[AM05] WMo2 (Fmmm): volume = 15.5 Å³ per atom
[PET-MAD-S 1.6+D3(BJ) (machine-learned potential)] NaPF4 (R-3m): elastic constant C11 = 64.15 GPa, elastic constant C12 = 104.5 GPa, elastic constant C13 = 44.51 GPa, elastic constant C33 = 83.75 GPa, elastic constant C44 = 31.89 GPa
[PBEsol] wurtzite InP: elastic constant C33 = 132.3 GPa, elastic constant C44 = 26.67 GPa, Poisson's ratio (Hill average) = 0.295, Vickers hardness (empirical estimate) = 4.862 GPa, longitudinal speed of sound in a polycrystal = 4.808 km/s, transverse speed of sound in a polycrystal = 2.592 km/s [lab value: InP (F-43m): Poisson's ratio 0.292 (isotropic average of measured elastic constants), longitudinal speed of sound 5.13 km/s; InP (cubic, F-43m): Knoop hardness 430 kgf/mm²; InP (zincblende, F-43m): transverse speed of sound 3.1 km/s (300 K)]
[r2SCAN+rVV10] Ba2BiNbO6 (Amm2): calculated band gap = 0.43 eV [lab value: Ba2BiNbO6 (double perovskite, R-3): band gap 2.8 eV (film, 300 K, UV-vis-NIR absorption)]
[LDA] Ga6Se7 (P2_1/m), at 2 GPa: volume = 20.0 Å³ per atom
[PBEsol] K3Cl2Br (P3m1) (remark: doubtful: it includes the strain energy of another functional's geometry): energy relative to the P-6m2 order with 38% unlike pairs = -1.550 meV/atom
[SevenNet-0 (machine-learned potential)] hexagonal ZnSe: bulk modulus = 58 GPa [lab value: ZnSe (F-43m): bulk modulus 64 GPa]
[PBEsol] ZnP2O6 (Cc), +2% biaxial strain in the (001) plane: longest distance from O to its first shell of neighbours = 1.613 Å, strain normal to the (001) plane = -1.081 %
[PBEsol] GeSi3O8 (P3), -1.5% biaxial strain in the (0001) plane: mean electron mass = 1.38 electron masses
[HSE06] HfTiZr2O8 (P-42m), +3% uniaxial strain along [001]: calculated band gap = 4.98 eV
[r2SCAN] Mn2HgSi (Pmmm), on the lattice of Mn2HgGe: density of states within about 0.2 eV of the Fermi level = 0.564 states/eV per atom, mean Fermi velocity = 4.052 10⁵ m/s, spin polarisation near the Fermi level = -45.58 %, largest spin moment on one atom = 3.474 μB
[WC] bcc Fe (Im-3m): net moment = 2.07 μB per atom [lab value: saturation moment per atom 2.219 μB (bcc)]